| crystal | space group | case | measured | theory | remark | result |
|---|---|---|---|---|---|---|
| NaFeO<sub>2</sub> (sodium ferrite) | C2/m | (100) plane strained biaxially by -0.5% | unstrained NaFeO2 (β, Pna21): ordered moment = 4.2 μB (for Fe, 290 K) | SCAN | - | largest single-site spin moment (m<sub>max</sub>) 4.081 μB |
| antifluorite magnesium silicide | - | - | bulk modulus = 55 GPa | DFT (PBEsol) | - | B<sub>0</sub> 57 GPa |
| Al<sub>3</sub>Ga<sub>2</sub>Y<sub>3</sub>N<sub>8</sub> | Pm | at the lattice parameters of In<sub>3</sub>Ga<sub>2</sub>Al<sub>3</sub>N<sub>8</sub> | - | r2SCAN meta-GGA | - | average nearest-neighbor distance 1.916 Å; average nearest-neighbor distance at the 4-coordinate Y site 2.192 Å |
| ZnMnS<sub>2</sub> | Cm | (010) plane strained biaxially by +0.75% | - | DFT (PBEsol) | - | atomic volume 20 Å^3/atom |
| rutile hafnium oxide | P4<sub>2</sub>/mnm | - | HfO2 (phase not stated): smallest direct gap = 5.9 eV | SCAN | - | calculated minimum vertical band gap 4.458 eV |
| InGaNAs | R3m | -2% biaxial strain in the (0001) plane | - | MACE-MPA-0 (machine-learned potential) | - | strain energy 7.709 meV per atom; average in-plane normal stress (+ tensile, − compressive) -3.187 GPa |
| HgY | Pm-3m | (001) plane strained biaxially by +2% | - | DFT-LDA | - | near-Fermi-level density of states (DOS, window half-width ≈ 0.2 eV) 1.155 states/eV per atom; average v<sub>F</sub> 3.234 10⁵ m/s; strain energy 4.386 meV per atom; average in-plane normal stress (+ tensile, − compressive) 1.486 GPa |
| AgBa3N | P63/mmc | - | - | r2SCAN meta-GGA | doubtful | near-Fermi-level density of states (DOS, window half-width ≈ 0.2 eV) 0.733 states/eV per atom |